| crystal | space group | system | theory | remark | result | measured |
|---|---|---|---|---|---|---|
| Mg2PCl | P-6m2 | O incorporated on the Cl sublattice (OCl), 1 out of 8 | DFT-HSE06 | - | theoretical max. energy gap near EF 2.171 eV; theoretical energy gap between occupied and unoccupied states 0.000 eV | - |
| SnGe2SeTe2 | P3m1 | S incorporated on the Te sublattice (STe) (3-fold site), 1 out of 8 | HSE06@PBE | - | theoretical max. energy gap near EF 0.578 eV; theoretical energy gap between occupied and unoccupied states 0.578 eV | - |
| ordered Ge1.5Si1.5N4 | R3 | Al incorporated on the Ge sublattice (AlGe), 1 out of 6 | DFT (LDA) | - | theoretical max. energy gap near EF 3.238 eV; theoretical energy gap between occupied and unoccupied states 0.000 eV | - |
| ordered W0.5Mo0.5O3 | P4/nmm | neutral O-site vacancy (VO) (next to 1 Mo), supercell of 32 atoms | DFT-PBEsol | - | theoretical max. energy gap near EF 0.316 eV; theoretical energy gap between occupied and unoccupied states 0.000 eV | - |
| chalcopyrite BeGeP2 | - | B incorporated on the Be sublattice (BBe), 1 out of 8 | DFT (LDA) | - | theoretical max. energy gap near EF 0.550 eV; theoretical energy gap between occupied and unoccupied states 0.000 eV | - |
| InGaMgO4 | R3m | - | HSE06@PBE | - | theoretical max. energy gap near EF 3.617 eV; theoretical energy gap between occupied and unoccupied states 3.617 eV | - |
| Al4SiO8 | C2/m | neutral O-site vacancy (VO) (next to 4 Al), supercell of 26 atoms | DFT-PBEsol | - | theoretical max. energy gap near EF 3.302 eV; theoretical energy gap between occupied and unoccupied states 3.302 eV | undoped Al4SiO8 (mullite, Pbam): band gap 7.7 eV (single crystal, electron energy loss) |
| YSi2TaO8 | I-4m2 | - | DFT-PBEsol | - | theoretical max. energy gap near EF 3.441 eV; theoretical energy gap between occupied and unoccupied states 3.441 eV | - |
| Al3PAs2 | I-4m2 | - | DFT (LDA) | - | theoretical max. energy gap near EF 1.315 eV; theoretical energy gap between occupied and unoccupied states 1.315 eV | - |
| rock-salt cadmium(II) oxide | - | neutral O-site vacancy (VO), supercell of 32 atoms | DFT-HSE06 | - | theoretical max. energy gap near EF 0.844 eV; theoretical energy gap between occupied and unoccupied states 0.844 eV | undoped CdO (Fm-3m): optical gap 2.5 eV |
| beta-lutetium disilicate | - | neutral O self-interstitial (O_i), supercell of 33 atoms | HSE06@PBE | - | theoretical max. energy gap near EF 6.504 eV; theoretical energy gap between occupied and unoccupied states 6.504 eV | undoped Lu2Si2O7 (C2/m): optical gap 7.15 eV (10 K, exciton peak in synchrotron VUV luminescence excitation) |
| ordered Ga0.75Al0.25N | Pm | Sn incorporated on the Ga sublattice (SnGa) (site 3 of 3), 16.7% Sn doping | DFT-PBE | - | theoretical max. energy gap near EF 1.449 eV; theoretical energy gap between occupied and unoccupied states 0.000 eV | Ga0.75Al0.25N (alloy): optical gap 4.2 eV (film, nanostructure, 10 K, approximate absorption edge, waveguide layer in GaN quantum dot heterostructure, photoluminescence excitation) |
| Ba3SrNb2O9 | P-3m1 | - | PBE0@PBE | - | theoretical max. energy gap near EF 5.574 eV; theoretical energy gap between occupied and unoccupied states 5.574 eV | - |
| Sn2GeSe6 | - | nanosheet | HSEsol | - | theoretical max. energy gap near EF 1.064 eV; theoretical energy gap between occupied and unoccupied states 1.064 eV | - |
| vacancy-ordered double perovskite Cs2TeCl6 | Fm-3m | - | DFT-HSE06 | - | theoretical max. energy gap near EF 3.664 eV; theoretical energy gap between occupied and unoccupied states 3.664 eV | optical gap 3.15 eV (powder, 300 K, UV-vis absorption) |
| Bi3Te2Se | P3m1 | Cl incorporated on the Se sublattice (ClSe) (site 1 of 2), 1 out of 6 | DFT-HSE06 | - | theoretical max. energy gap near EF 0.434 eV; theoretical energy gap between occupied and unoccupied states 0.000 eV | - |
| ordered Mg0.5Zn0.5O | P-4m2 | - | HSE06@PBE | - | theoretical max. energy gap near EF 3.744 eV; theoretical energy gap between occupied and unoccupied states 3.744 eV | Mg0.5Zn0.5O (alloy): band gap 4.5 eV (film) |
| MgScGaO4 | R3m | Pb incorporated on the Ga sublattice (PbGa), 1 out of 4 | DFT (LDA) | - | theoretical max. energy gap near EF 1.576 eV; theoretical energy gap between occupied and unoccupied states 0.000 eV | - |
| NaGe3P3 | Pmc21 | As substituting for P (site 1 of 3), 1 in 12 | DFT-PBE | - | theoretical max. energy gap near EF 1.074 eV; theoretical energy gap between occupied and unoccupied states 1.074 eV | undoped NaGe3P3 (Pmc21): optical gap 2.06 eV (at an unstated temperature, by diffuse reflectance) |
| NaCu7O4 | C2/m | neutral O vacancy (4-fold site), 24-atom cell | PBEsol+D3 | - | theoretical max. energy gap near EF 0.947 eV; theoretical energy gap between occupied and unoccupied states 0.947 eV | - |
| stannite CCdTS | I-42m | Se incorporated on the S sublattice (SeS), 1 out of 16 | DFT-r2SCAN | - | theoretical max. energy gap near EF 0.434 eV; theoretical energy gap between occupied and unoccupied states 0.269 eV | undoped Cu2CdSnS4 (I-42m): band gap 1.37 eV |
| Mg4GeSiO8 | P3m1 | neutral O-site vacancy (VO) (site 1 of 4), supercell of 28 atoms | HSE03 | - | theoretical max. energy gap near EF 4.472 eV; theoretical energy gap between occupied and unoccupied states 4.472 eV | - |
| PtPdSe2S2 | P-1 | - | SCAN | doubtful: the k-points may have missed a band edge, or a crossing of bands | theoretical max. energy gap near EF 0.472 eV; theoretical energy gap between occupied and unoccupied states 0.472 eV | - |
| WMoS2Te2 | - | vanadium incorporated on the Mo sublattice in a sheet, 25% V-doped, at an in-plane biaxial strain of +2.4% | DFT (LDA) | doubtful: the moment doesn't fit the electron count, so bands are partly filled on this k-mesh | theoretical max. energy gap near EF 0.903 eV; theoretical energy gap between occupied and unoccupied states 0.000 eV | - |
| LiBr | P63/mmc | - | DFT-r2SCAN | - | theoretical max. energy gap near EF 5.751 eV; theoretical energy gap between occupied and unoccupied states 5.751 eV | LiBr (Fm-3m): band gap 7.6 eV |
| beta-trisilicon tetranitride | P63/m | - | DFT-r2SCAN | - | theoretical max. energy gap near EF 5.027 eV; theoretical energy gap between occupied and unoccupied states 5.027 eV | Si3N4 (amorphous): band gap 5.0 eV (approximate value) |
| TiSi2-type RuAl2 | - | neutral O at an interstitial site (O_i), supercell of 24 atoms | HSE06@PBE | - | theoretical max. energy gap near EF 0.752 eV; theoretical energy gap between occupied and unoccupied states 0.752 eV | undoped RuAl2 (Fddd): band gap 0.3 eV (polycrystal, 95% dense, Arrhenius fit of resistivity above 500 K) |
| zirconium oxide | P42/nmc | Ta incorporated on the Zr sublattice (TaZr), 12.5% Ta doping | DFT-HSE06 | - | theoretical max. energy gap near EF 4.268 eV; theoretical energy gap between occupied and unoccupied states 0.891 eV; net spin magnetisation per cell 0.998 μB; maximum atom-resolved spin moment 0.728 μB | undoped ZrO2 (tetragonal, P42/nmc): band gap 5.8 eV |
| molybdenite (molybdenum(IV) sulfide) | P63/mmc | neutral S-site vacancy (VS), biaxially strained by +2.4% in the (0001) plane, cell of 24 atoms | PBEsol0 | - | theoretical max. energy gap near EF 1.201 eV; theoretical energy gap between occupied and unoccupied states 1.201 eV | - |
| Na6O2BrCl | Fm-3m | I incorporated on the Cl sublattice (ICl), 1 out of 4 | DFT-PBE | - | theoretical max. energy gap near EF 2.169 eV; theoretical energy gap between occupied and unoccupied states 2.169 eV | - |
| vacancy-ordered double perovskite cesium hexaiodostannate(IV) | - | - | PBE0 | - | theoretical max. energy gap near EF 2.419 eV; theoretical energy gap between occupied and unoccupied states 1.738 eV | - |
| germanium(II) sulfide | - | Sb incorporated on the S sublattice (SbS) in a sheet, 6.25% Sb doping | DFT-HSE06 | doubtful: the k-mesh, or the interpolation on it, may be too coarse | theoretical max. energy gap near EF 1.352 eV; net spin magnetisation per cell 1 μB; maximum atom-resolved spin moment 0.128 μB | - |